Computed values

Gd5Pb3C (P-6c2, no. 188); PBE+U; a 9.297 Å; c-axis length 6.567 Å
Zr2AgNi3In2 (P-4m2), +1.5% uniaxial strain along [001]; DFT (PBEsol); density of electronic states g(E) within roughly 0.2 eV on either side of the Fermi level 0.667 states/eV per atom; strain energy Es 0.598 meV atom⁻¹; uniaxial stress σ (positive in tension) 0.915 GPa
TiCo4Cu (F-43m); DFT (PBEsol); lowest zone-center optical phonon frequency (negative if imaginary) 122.1 1/cm
Ba2Cu2BiSbF2 (P4mm); DFT (r2SCAN); density of electronic states g(E) within roughly 0.2 eV on either side of the Fermi level 0.347 states/eV per atom
chalcopyrite ZnGeAs2, biaxially strained by +1% in the (100) plane; DFT (r2SCAN); V/N 22.8 Å^3/atom [expt.: unstrained ZnGeAs2 (I-42d): volume 22.40 Å³/atom (diffraction)]
MgNi4Zn3 (P4/mmm, no. 123); hybrid DFT (HSE06); formation energy -0.24 eV per atom
Co2FeNi6 (C2/m, no. 12); BLYP; magnetization M 1.09 Bohr magnetons per atom
Hf2FeIr3 (Cmmm, no. 65), -0.75% uniaxial deformation along [001]; DFT (PBEsol); magnetization M 0.36 Bohr magnetons per atom
MgAl2Se2Te2 (C2, no. 5); hybrid DFT (HSE06); calculated min. direct gap 2.821 eV; polycrystalline shear modulus in the Voigt-Reuss-Hill approximation 18.60 GPa; Hill Young's modulus EH 47.56 GPa; Poisson's ratio (Voigt–Reuss–Hill average) 0.279; polycrystalline longitudinal elastic wave velocity vl 3.889 km s⁻¹; polycrystalline transverse sound velocity 2.154 km s⁻¹
AuSn (R-3m, no. 166); PET-MAD-S 1.6 (machine-learned potential); polycrystalline shear modulus in the Voigt-Reuss-Hill approximation 11.33 GPa; Hill Young's modulus EH 32.15 GPa; Poisson's ratio (Voigt–Reuss–Hill average) 0.419; polycrystalline longitudinal elastic wave velocity vl 2.679 km s⁻¹; polycrystalline transverse sound velocity 1.000 km s⁻¹; θD^el 118.6 K [expt.: AuSn (hexagonal, P63/mmc): Poisson's ratio 0.3 (resonance); AuSn (δ, P63/mmc): Young's modulus 71 GPa (polycrystal, resonance)]
Sn5S2SeTe2 (R-3m), +1.6% biaxial strain in the (0001) plane; DFT (PBEsol); V/N 27.3 Å^3/atom
Tl2PBi (I-42d, no. 122); DFT (r2SCAN); a 6.506 Å; c-axis length 12.75 Å; mass density 7.982 g/cm3; average distance from each atom to its closest neighbor 2.728 Å; shortest Tl nearest-neighbour distance 2.648 Å; longest center-to-vertex distance in the Tl coordination polyhedron 2.967 Å
BaRhSO6 (P312, no. 149), +2.25% shear deformation between [0001] and [11-20]; DFT (PBEsol); density of electronic states g(E) within roughly 0.2 eV on either side of the Fermi level 0.540 states/eV per atom; spin polarization near the Fermi level -54.03 %; largest local magnetic moment (spin contribution) 0.496 Bohr magnetons; strain energy Es 0.721 meV atom⁻¹; shear stress 0.762 GPa
NiFe3O6 (Cmmm, no. 65), -3% uniaxial deformation along [001]; DFT (PBEsol) (remark: doubtful); strain energy Es 6.899 meV atom⁻¹; uniaxial stress σ (positive in tension) -8.346 GPa
In5Al3As4Sb4 (R3m); PET-OMAD-S (machine-learned potential); lowest zone-center optical phonon frequency (negative if imaginary) 20.63 1/cm
La2PtNi3 (R-3m, no. 166), same cell size and shape as Ca2PtNi3; SG4; density of electronic states g(E) within roughly 0.2 eV on either side of the Fermi level 0.566 states/eV per atom